Computed values

Task: estimate the optPBE-vdW result for the (100) Ba2Cu4Zn5 surface [C2/m] (10.2 Å thin film).
Answer: work function Φ 2.77 eV

Task: estimate the TM result for Mg2HfGeO6 [R3] (remark: doubtful: the cell isn't fully relaxed).
Answer: mean atomic volume 10.5 A^3/atom

Q: What does PBEsol give for a neutral In-on-Ga antisite (site 6 of 6) in InGa3Sb4 [R3m] (48-atom cell, from the pure elements)?
A: The energy of formation is 0.11 eV.

In the lab, Ba2H3I (P-3m1) shows a = 4.519 Å (single crystal, single-crystal X-ray diffraction).
Q: What does HSE06 give for Ba2H3I [P-3m1]?
A: The cell parameter a is 4.499 Å and the length of lattice vector c is 8.090 Å.

Task: estimate the r2SCAN result for a substitutional vanadium impurity at the Ti site in TiNb2Mo5 [I4/mmm] (sublattice concentration 1/4).
Answer: substitution energy E_sub 0.03 eV

Task: estimate the r2SCAN+D3(BJ)-ATM result for a substitutional Ru impurity at the Al site (Ru_Al) in strontium aluminum niobate (Sr2AlNbO6) [Fm-3m] (sublattice concentration 1/4).
Answer: substitution energy E_sub 6.47 eV

Task: estimate the r2SCAN result for a substitutional Lu impurity at the Au site (Lu_Au) in A15 Ta3Au (sublattice concentration 1/8).
Answer: DOS within ~0.4 eV of E_F 1.012 states/eV per atom

Q: What does r2SCAN give for Tb2Co2Al [Immm] (remark: doubtful)?
A: The magnetic moment per atom is 2.27 μ_B/atom.